DFT results

Calculations on BeSnP<sub>2</sub> in I-42d, no. 122 with the RPA on the bulk modulus (on r2SCAN's orbitals) yield a bulk modulus by the RPA of 83.7 GPa.
With the RPA on the bulk modulus (on r2SCAN's orbitals), we obtain for AgMg<sub>2</sub>AlSe<sub>4</sub> in I-42m, no. 121 a bulk modulus by the RPA of 55 GPa.
Calculations on SrZrNi<sub>2</sub>As<sub>2</sub> in P6<sub>3</sub>/mmc, no. 194 with the RPA on the bulk modulus (on r2SCAN's orbitals) yield a bulk modulus by the RPA of 99.3 GPa.
Calculations on LiLa<sub>2</sub>SbO<sub>6</sub> in P2<sub>1</sub>/c, no. 14 with the RPA on the bulk modulus (on r2SCAN's orbitals) yield a bulk modulus by the RPA of 100.2 GPa.
With the RPA on the bulk modulus (on r2SCAN's orbitals), we obtain for Si<sub>3</sub>Te<sub>2</sub>Se in P-3m1, no. 164 a bulk modulus by the RPA of 57.1 GPa.
Calculations on Ta<sub>2</sub>TeSe<sub>2</sub> in P2<sub>1</sub>/m, no. 11 with the RPA on the bulk modulus (on r2SCAN's orbitals) yield a bulk modulus by the RPA of 87.2 GPa.
With the RPA on the bulk modulus (on r2SCAN's orbitals), we obtain for Zr<sub>3</sub>Ge<sub>2</sub> in P4/mbm, no. 127 a bulk modulus by the RPA of 134.6 GPa.
With the RPA on the bulk modulus (on r2SCAN's orbitals), we obtain for BeAl<sub>2</sub>SiN<sub>4</sub> in Pc, no. 7 a bulk modulus by the RPA of 219 GPa.
With the RPA on the bulk modulus (on r2SCAN's orbitals), we obtain for Ba<sub>2</sub>O(SO<sub>4</sub>) in C2/m, no. 12 a bulk modulus by the RPA of 38.6 GPa.
With the RPA on the bulk modulus (on r2SCAN's orbitals), we obtain for ZrGe<sub>3</sub> in Cmcm, no. 63 a bulk modulus by the RPA of 113.9 GPa.
With the RPA on the bulk modulus (on r2SCAN's orbitals), we obtain for In<sub>4</sub>AsP<sub>3</sub> in Amm2, no. 38 a bulk modulus by the RPA of 70.5 GPa.
With the RPA on the bulk modulus (on r2SCAN's orbitals), we obtain for Ga<sub>2</sub>GeSe in I-42d, no. 122 a bulk modulus by the RPA of 70 GPa.
Calculations on Sc<sub>4</sub>IrAl<sub>3</sub> in Pmmm, no. 47 with the RPA on the bulk modulus (on r2SCAN's orbitals) yield a bulk modulus by the RPA of 97.4 GPa.
Calculations on CaAg2Te2 in P-3m1 with the RPA on the bulk modulus (on r2SCAN's orbitals) yield a bulk modulus by the RPA of 48 GPa.
With the RPA on the bulk modulus (on r2SCAN's orbitals), we obtain for PbTi<sub>2</sub>O<sub>6</sub> in C2/m, no. 12 a bulk modulus by the RPA of 165 GPa.
With the RPA on the bulk modulus (on r2SCAN's orbitals), we obtain for Ba<sub>2</sub>AgO<sub>2</sub>Cl in R-3m, no. 166 a bulk modulus by the RPA of 48 GPa.
With the RPA on the bulk modulus (on r2SCAN's orbitals), we obtain for Cu<sub>2</sub>ZnSiSe<sub>3</sub>S in P1, no. 1 a bulk modulus by the RPA of 72.5 GPa.
With the RPA on the bulk modulus (on r2SCAN's orbitals), we obtain for Zr4ZnO2 in Cmcm a bulk modulus by the RPA of 161 GPa.
With the RPA on the bulk modulus (on r2SCAN's orbitals), we obtain for Ti2GaN in P63/mmc a bulk modulus by the RPA of 171 GPa. Experimentally, it has a bulk modulus of 189 GPa (powder, synchrotron XRD in a diamond anvil cell to 50 GPa).
With the RPA on the bulk modulus (on r2SCAN's orbitals), we obtain for Sc<sub>2</sub>CuSi<sub>2</sub> in P4/mbm, no. 127 a bulk modulus by the RPA of 105 GPa.
With the RPA on the bulk modulus (on r2SCAN's orbitals), we obtain for 4H-ZnS in P63mc a bulk modulus by the RPA of 78.8 GPa. In experiments on ZnS (cubic, F-43m), the bulk modulus is 78 GPa (293 K, polycrystal average from single-crystal data).
Calculations on Sc2MgH2 in I4/mmm with the RPA on the bulk modulus (on r2SCAN's orbitals) yield a bulk modulus by the RPA of 65.2 GPa.
Calculations on chalcopyrite CuAlTe<sub>2</sub> with the RPA on the bulk modulus (on r2SCAN's orbitals) yield a bulk modulus by the RPA of 57 GPa.
With the RPA on the bulk modulus (on r2SCAN's orbitals), we obtain for rock-salt ScS in Fm-3m, no. 225 a bulk modulus by the RPA of 105 GPa.
Calculations on BiSc4Te3 in I4/mmm with the RPA on the bulk modulus (on r2SCAN's orbitals) yield a bulk modulus by the RPA of 65.2 GPa.
Calculations on TaZn3 in Pm-3m with the RPA on the bulk modulus (on r2SCAN's orbitals) yield a bulk modulus by the RPA of 130 GPa.
With the RPA on the bulk modulus (on r2SCAN's orbitals), we obtain for Sc<sub>4</sub>NiAu<sub>3</sub> in P4/mmm, no. 123 a bulk modulus by the RPA of 117.6 GPa.
Calculations on Mg<sub>5</sub>Au<sub>4</sub>Ge in P4/mmm, no. 123 with the RPA on the bulk modulus (on r2SCAN's orbitals) yield a bulk modulus by the RPA of 82 GPa.
With the RPA on the bulk modulus (on r2SCAN's orbitals), we obtain for NiPtSi<sub>2</sub> in P2<sub>1</sub>/m, no. 11 a bulk modulus by the RPA of 186 GPa.
Calculations on oP10-CrB<sub>4</sub> with the RPA on the bulk modulus (on r2SCAN's orbitals) yield a bulk modulus by the RPA of 253 GPa. When it is measured, the bulk modulus is 230 GPa (powder, high-pressure X-ray diffraction).
Calculations on Zr3Pd4Bi4 in P-43m with the RPA on the bulk modulus (on r2SCAN's orbitals) yield a bulk modulus by the RPA of 107.8 GPa.
Calculations on ScZr in P-6m2, no. 187 with the RPA on the bulk modulus (on r2SCAN's orbitals) yield a bulk modulus by the RPA of 77.5 GPa.